Simulation summary

Li2AgSn (F-43m) by r2SCAN+D3(BJ) (remark: doubtful: it includes the strain energy of another functional's geometry) -> enthalpy of formation -0.40 eV atom⁻¹
Cu2GaAlO4 (P-3m1) by DFT-PBEsol -> enthalpy of formation -1.74 eV atom⁻¹
VCrP8 (C2) by DFT-PBEsol -> enthalpy of formation -0.41 eV atom⁻¹
Hf2Ti2CN3 (Pmm2), +1.5% biaxial strain in the (010) plane by DFT-PBE -> mean atomic volume 11.2 Å3/atom
Ta6O (C2/m), -3% biaxial strain in the (001) plane by DFT-PBEsol -> DOS near EF (about ±0.2 eV) 0.516 states/eV per atom, E_strain 33.12 meV atom⁻¹, direction-averaged in-plane stress σip (positive for tension) -11.49 GPa
Tl3AsSe2S (Cm), +2.25% biaxial strain in the (001) plane, other dimensions held by DFT-PBEsol -> electron effective mass m* 0.30 m₀
Cs4TlNbBr12 (R-3m) by optB88-vdW -> enthalpy of formation -1.62 eV atom⁻¹
Hf2ZrS2Se4 (Cm), at 8 GPa by r2SCAN+D3(BJ) -> maximum distance from Zr to its first-shell neighbors 2.661 Å, (V − V0)/V0 -13.64 %
YNbO4 (yttrium orthoniobate) (P-4m2) by revPBE (remark: doubtful) -> electron effective mass m* 0.65 m₀
211 MAX phase Ti2AlC by DFT (LDA) -> mean atomic volume 13.4 Å3/atom
Zr3Si3N8 (Imm2), on the lattice of Ge3Si3N8 by DFT-PBE -> calculated direct band gap 1.064 eV
KLiTaNbS6 (R3) by SevenNet-0+D3(BJ) (machine-learned potential) -> enthalpy of formation -1.04 eV atom⁻¹
In3B5As8 (Pm) by DFT (LDA) -> DOS near EF (about ±0.4 eV) 0.256 states/eV per atom
NaNbS2 (P63/mmc), +3% biaxial strain in the (10-10) plane, other dimensions held by HSE06@PBE -> calculated direct band gap 1.589 eV
Ga2AlAs3 (Imm2), +1.6% uniaxial strain along [010] by PBE+D3 -> mean atomic volume 23.5 Å3/atom
cubic manganese hexafluorozirconate by MACE-MPA-0 (machine-learned potential) -> polycrystalline longitudinal sound velocity 6.263 km/s, transverse sound velocity vt of the polycrystalline aggregate 2.914 km/s, Debye temperature from elastic wave velocities 370.9 K
zincblende tin monocarbide by DFT-PBEsol -> calculated direct band gap 0.796 eV
ScZnInC2 (P-4m2) by hybrid DFT (HSE06) -> calculated Eg 1.21 eV
ordered Cd0.8Zn0.2Te (Imm2), -4.5% biaxial strain in the (001) plane by HSE06@PBE -> calculated Eg 1.28 eV; vs measured: unstrained Cd0.8Zn0.2Te (alloy, F-43m): band gap = 1.57 eV (300 K, optical transmission cut-on)
In2GaPSb2 (P3m1) by DFT-PBE (remark: without LO-TO splitting) -> ω_max(Γ) 287 cm-1
antiperovskite Sc3InN (Pm-3m) by DFT (LDA) -> Poisson's ratio (Voigt–Reuss–Hill average) 0.197, polycrystalline longitudinal sound velocity 6.909 km/s, transverse sound velocity vt of the polycrystalline aggregate 4.243 km/s, Debye temperature from elastic wave velocities 544.2 K
KF (potassium fluoride) (Fm-3m), +1.5% uniaxial strain along [111], other dimensions held by HSE06@PBE -> calculated Eg 8.32 eV; vs measured: unstrained KF (rock salt, Fm-3m): band gap = 10.8 eV (mostly low-temperature values)
YBiTe3 (R3m), -0.8% biaxial strain in the (0001) plane by MACE-MPA-0+D3(BJ) (machine-learned potential) -> E_strain 0.837 meV atom⁻¹, direction-averaged in-plane stress σip (positive for tension) -0.510 GPa
Cs2SrV4O12 (P4/mmm) by PBE+U (remark: doubtful) -> electron effective mass m* 2.63 m₀